Simulation summary

In experiments on CsLaCdTe3 (Cmcm), a = 4.639, b = 16.702, c = 12.168 Å (293 K, diffraction, on the paper's own axes). At the r²SCAN level, CsLaCdTe3 in Cmcm shows an a-axis lattice constant of 4.698 Å, a lattice parameter b of 17.05 Å and a unit-cell parameter c of 12.30 Å.
According to r²SCAN, Ga7P6Sb in R3m, rhombohedral has an a-axis lattice constant of 3.921 Å and a unit-cell parameter c of 67.40 Å.
According to r²SCAN, a nickel-on-iridium substitution (site 3 of 3) in Ca2Ir5B4 in Fmmm, orthorhombic (substitution level 1/15) has an a-axis lattice constant of 5.460 Å, a lattice parameter b of 9.847 Å, a unit-cell parameter c of 11.21 Å, a mean dopant–neighbour distance over the 4 closest atoms of 2.108 Å and a per-atom volume change ΔV/V_0 of -0.936 %.
At the r²SCAN level, RhNi5In3Sn3 in Pmm2, orthorhombic shows an a-axis lattice constant of 4.392 Å, a lattice parameter b of 5.231 Å and a unit-cell parameter c of 9.106 Å.
According to r²SCAN, Nb substituting for W in Hf2W2C3Si in P63/mmc (8.33% Nb) has an a-axis lattice constant of 3.172 Å, a unit-cell parameter c of 23.40 Å, a mean dopant–neighbour distance over the 6 closest atoms of 2.238 Å and a per-atom volume change ΔV/V_0 of 0.291 %.
At the r²SCAN level, hafnia in Pbcn, orthorhombic shows an a-axis lattice constant of 4.903 Å, a lattice parameter b of 5.742 Å and a unit-cell parameter c of 5.223 Å.
According to r²SCAN+D3(BJ), Hf3ZrSe6Te2 in P2/m, monoclinic has an a-axis lattice constant of 6.597 Å, a lattice parameter b of 3.796 Å and a unit-cell parameter c of 12.87 Å.
At the r²SCAN level, a silver-on-platinum substitution (site 1 of 2) in RhPt4Cu7 in P-3m1, trigonal (x_Ag = 25%) shows an a-axis lattice constant of 2.693 Å, a unit-cell parameter c of 25.46 Å, a mean dopant–neighbour distance over the 12 closest atoms of 2.713 Å and a per-atom volume change ΔV/V_0 of 0.977 %.
According to r²SCAN, a zinc-on-aluminum substitution in TiMo6Al in Pm-3, cubic (substitution level 1/4) has an a-axis lattice constant of 4.986 Å, a mean dopant–neighbour distance over the 12 closest atoms of 2.787 Å and a per-atom volume change ΔV/V_0 of -0.180 %.
According to r²SCAN, a zirconium-on-hafnium substitution in ScHfN2 in P4/mmm, tetragonal (substitution level 1/8) has an a-axis lattice constant of 3.193 Å, a unit-cell parameter c of 4.495 Å, a mean dopant–neighbour distance over the 6 closest atoms of 2.284 Å and a per-atom volume change ΔV/V_0 of 0.324 %.
According to r²SCAN, an yttrium-on-calcium substitution (next to 3 Ag, 6 P and 3 Zn) in Ca3Ag2Zn2P4 in P-3m1, trigonal (substitution level 1/9) has an a-axis lattice constant of 4.222 Å, a unit-cell parameter c of 14.33 Å, a mean dopant–neighbour distance over the 12 closest atoms of 3.122 Å and a per-atom volume change ΔV/V_0 of -0.763 %.
According to GGA-PBEsol, BaSc2S3 in P-3m1, trigonal has an a-axis lattice constant of 3.795 Å and a unit-cell parameter c of 9.920 Å.